wurtzite CuCl in P63mc, -1.6% uniaxial strain along [1-100] by PET-OMAD-S+D3(BJ) (machine-learned potential) → energy relative to the unstrained cell 0.220 meV/atom, uniaxial stress, positive in tension -0.262 GPa
CuNi<sub>2</sub>O<sub>3</sub> in #12, -0.8% uniaxial strain along [001] by PBEsol → lattice constant a 5.107 Å, lattice constant b 8.815 Å, lattice constant c 5.054 Å, density 7.136 g/cm³, mean distance to the nearest neighbour 1.993 Å, shortest distance from Ni to its first shell of neighbours 1.981 Å
BaNi<sub>2</sub>GaSi in #107 by PBE → volume 20.3 Å³/atom
cubic zinc telluride by GW (G0W0 from PBE) → calculated band gap 2.29 eV; vs experimental value: band gap 2.2 eV (cubic, 298 K)
α-Sn in Fd-3m by PBEsol → Vickers hardness (empirical estimate) 3.331 GPa, longitudinal speed of sound in a polycrystal 3.556 km/s, transverse speed of sound in a polycrystal 1.977 km/s, elastic Debye temperature 200.5 K; vs experimental value: Debye temperature 210 K (gray, calorimetric, low-temperature limit); Sn (I41/amd): transverse speed of sound 1.67 km/s (298 K); Sn (body-centred tetragonal, I41/amd): Knoop hardness 7 kgf/mm², or 0.069 GPa; Sn (phase not stated): longitudinal speed of sound 3.32 km/s (bulk (plate) velocity)
InGa<sub>2</sub>As<sub>2</sub>Bi in #156 by PET-OMat-S (machine-learned potential) → volume 28.7 Å³/atom
NaAsSeTe in P3m1 by PET-OMAD-S+D3(BJ) (machine-learned potential) → volume 31.6 Å³/atom
zincblende SiGe, +1.6% biaxial strain in the (110) plane by Tersoff (force field) (remark: without LO-TO splitting) → highest zone-center phonon frequency 440 cm-1; vs experimental value: Si0.5Ge0.5 (diamond-type random alloy, Fd-3m): highest zone-centre phonon 490 cm⁻¹ (film, 300 K, Raman scattering)
W<sub>2</sub>Mo<sub>2</sub>S<sub>3</sub>Se<sub>5</sub> in #8, +2% biaxial strain in the (100) plane by optB88-vdW → mean electron effective mass 0.56 m_e
CoP in Fm-3m by PBEsol → density of states within about 0.2 eV of the Fermi level 0.913 states/eV per atom, mean Fermi velocity 4.359 10⁵ m/s, energy relative to the Pnma structure 584.6 meV/atom
Pt<sub>4</sub>Zn<sub>3</sub>Ga<sub>3</sub> in #10, +2.4% biaxial strain in the (001) plane, other dimensions held by PBE → density of states within about 0.2 eV of the Fermi level 0.381 states/eV per atom, energy relative to the unstrained cell 16.38 meV/atom, mean in-plane stress, positive in tension 6.415 GPa
MgSnGe<sub>2</sub>Sb<sub>4</sub> in #8, +1.5% uniaxial strain along [010] by r²SCAN → longest distance from Mg to its first shell of neighbours 3.477 Å, mean transverse strain -0.307 %
WC-type niobium(III) nitride in #187, -0.8% biaxial strain in the (10-10) plane by PBE (remark: without LO-TO splitting) → highest zone-center phonon frequency 539 cm-1
Mn<sub>3</sub>VO<sub>4</sub>F<sub>3</sub> in #146 by PBE+U → largest spin moment on one atom 4.610 μB
ZnMn<sub>2</sub>Se<sub>4</sub> in #227 by PBE → density of states within about 0.4 eV of the Fermi level 0.445 states/eV per atom, spin polarisation near the Fermi level 60.42 %, largest spin moment on one atom 3.767 μB
LaRu<sub>3</sub>As<sub>2</sub> in #191, -1.6% biaxial strain in the (0001) plane by PBEsol → lattice constant a 5.564 Å, lattice constant c 3.752 Å, density 9.771 g/cm³, mean distance to the nearest neighbour 2.594 Å, shortest distance from La to its first shell of neighbours 3.212 Å, longest distance from La to its first shell of neighbours 3.752 Å
defect chalcopyrite zinc indium selenide, +2.25% biaxial strain in the (001) plane by HSE06 → calculated smallest direct gap 1.906 eV; vs experimental value: unstrained ZnIn2Se4 (thiogallate, I-4): smallest direct gap 1.82 eV (300 K, optical)
SrTiPt<sub>2</sub>Ga<sub>2</sub> in #44, at 2 GPa by PBE → lattice constant a 3.805 Å, lattice constant b 8.492 Å, lattice constant c 7.280 Å, density 9.390 g/cm³, mean distance to the nearest neighbour 2.672 Å, shortest distance from Sr to its first shell of neighbours 3.116 Å
AuInMn<sub>3</sub>O<sub>8</sub> in #8 by vdW-DF-cx → formation energy -1.60 eV/atom
Cu<sub>2</sub>AuIn in #216 by PBE → volume 16.1 Å³/atom
Cs<sub>2</sub>RbI<sub>3</sub> in #139 by PBE → mean electron effective mass 0.36 m_e
GeWO<sub>5</sub> in #25, on the lattice of SnWO5 by PBEsol → mean distance to the nearest neighbour 1.856 Å, mean distance from the Ge site to its first shell of neighbours 2.145 Å
CsTlNb2O7 in P4/mmm by MACE-MPA-0 (machine-learned potential) → elastic constant C44 5.85 GPa
HgZnS<sub>2</sub> in #156 by PBE+D3(BJ) → elastic Debye temperature 219.3 K
Y<sub>6</sub>ScInN<sub>8</sub> in #12 by r²SCAN → mean electron effective mass 0.29 m_e
SnSi2O6 in C2 by SevenNet-l3i5 (machine-learned potential) → volume 14.8 Å³/atom
WO3 in Pm-3m, -0.8% uniaxial strain along [001] by WC → volume 13.7 Å³/atom; vs experimental value: unstrained WO3 (P21/c): volume 13.24 Å³/atom (diffraction)
MnFe<sub>2</sub>Al in #139, +1.5% biaxial strain in the (100) plane by r²SCAN (remark: doubtful) → volume 12.1 Å³/atom
wurtzite aluminium antimonide, +2.25% biaxial strain in the (0001) plane by AM05 → mean electron effective mass 0.15 m_e; vs experimental value: unstrained AlSb (zincblende, F-43m): electron mass 0.39 m_e
Sr2PbTiO6 in I4/m by PW91 (remark: doubtful) → hole mass (harmonic mean over directions) 2.285 m_e
2H-tungsten(IV) telluride by LDA → volume 23.9 Å³/atom
vacancy-ordered double perovskite cesium titanium(IV) chloride by r²SCAN (remark: doubtful: it includes the strain energy of another functional's geometry) → formation energy -2.16 eV/atom; vs experimental value: formation enthalpy -1797 kJ/mol